Simulation summary

When CaAuB in P-6m2 is calculated with N12, the bulk elastic modulus is 86 GPa. We ran PET-OMat-S (machine-learned potential) on marcasite FeS2 in Pnnm, #58 (+1.5% isotropic strain within the (001) plane) and found that its volume per atom is 13.9 A^3/atom. Experimentally, unstrained FeS2 (Pnnm) has a volume of 13.61 Å³/atom (diffraction). We ran SCAN on tetragonal BaMoN2 in P4/nmm, #129 (in the unit cell of BaSnN2) and found that its DOS within ~0.2 eV of EF is 0.989 states/eV per atom. When Pt2Ge2TeS in P21 (at 5 GPa) is calculated with r2SCAN, the a is 6.042 Å, the cell length b is 6.052 Å, the length of lattice vector c is 6.052 Å, the theoretical density is 10.44 g/cm^3, the average nearest-neighbor distance ⟨dNN⟩ is 2.443 Å and the minimum first-shell distance around Te is 2.568 Å.